DFT results

r2SCANh predicts that YIn24Al7N32 [P1] has a computed band gap including spin-orbit coupling of 1.44 eV, a mass density of 6.33 g cm⁻³ and a decomposition energy (negative if stable) of 65 meV atom⁻¹. r2SCAN+rVV10 gives chromatite (CaCrO4) a bulk modulus B0 of 85 GPa. Experimentally, it has a bulk modulus of 103.7 GPa (powder, energy-dispersive X-ray diffraction in a diamond anvil cell). DFT-r2SCAN gives CuCrVS4 [Imma] a formation enthalpy of -0.95 eV atom⁻¹. DFT-HSE06 gives Ba2AsO3N [Pnma] a computed Eg of 4.55 eV. DFT-r2SCAN gives CuBe8Sn4Si3P16 [I-4] an average volume per atom of 18.2 Å³ per atom. r2SCAN+rVV10 gives the (210) B2 RuSi surface a vacuum work function of 4.79 eV. DFT-r2SCAN predicts that the (111) WIr31 surface [Pm-3m] has a specific surface energy of 2.55 J/m2. DFT-r2SCAN predicts that the (21-31) surface of Ca3Al2O6 [R-3] has a specific surface energy of 1.22 J/m2. r2SCANh gives Mg27TeSe26 [Fm-3m] a total magnetic moment per atom of 0.00 μB/atom. r2SCAN+rVV10 predicts that GaTaO3 [R-3] has a formation enthalpy of -2.35 eV atom⁻¹. RPA, on RPBE's structures predicts that the (0001) V2PtC surface [P63/mmc] (sites: 2) has a CO adsorption energy (RPA) of -1.89 eV. r2SCAN+U+rVV10 predicts that the (22-1) Ni3(PO4)2·8H2O surface [C2/m] has a specific surface energy of 0.61 J/m2. revTPSS gives Ca5Ni3 [I4/mcm] a total magnetic moment per atom of 0.00 μB/atom. DFT-r2SCAN predicts that Cu at infinite dilution in Hf4InN [P2/m] has a solution enthalpy ΔH_sol of copper of 0.54 eV, a solution energy of Cu at the solubility limit of 1.08 eV, a ΔV_rel(Cu) of -6.7 Å^3 and a change in heat of solution ΔH_sol on going from the elemental reference to saturation of 0.54 eV. DD-r2SCANH with spin-orbit coupling predicts that Sr2Ga2F10·H2O [Cmce] has a computed Eg of 11.61 eV. DFT-r2SCAN predicts that CsRb2SiF7 [P4/mbm] has a G of 16 GPa and a modulus of elasticity of 40 GPa.